Computed values

Mg₂SiGeP₂As₂ [C2, #5] by r²SCAN → volume 23 Å³/atom
IrRh₃ [Pm3̄m, #221], (111)-oriented surface, 10.9 Å film by HSE (remark: doubtful: it includes the strain energy of another functional's geometry) → surface energy 2.4 J/m2
Sr₂ZnTeO₆ [C2/m, #12], N-on-O substitution (5-fold site), 1 in 24 by HSE → theoretical widest gap near the Fermi level 2.256 eV, theoretical gap between filled and empty levels 2.256 eV, net spin moment of the cell 1 μB, largest spin moment on one atom 0.698 μB [expt.: undoped Sr2ZnTeO6 (C2/m): band gap = 4.14 eV (powder, 298 K, diffuse reflectance)]
NiAl3 [Pnma], Fe substituting for Al (3-fold site), 2.08% Fe by GGA-PBEsol → density of states within about 0.4 eV of the Fermi level 0.333 states/eV per atom, spin polarisation near the Fermi level -5.00 %, net spin moment of the cell 2.041 μB, largest spin moment on one atom 1.938 μB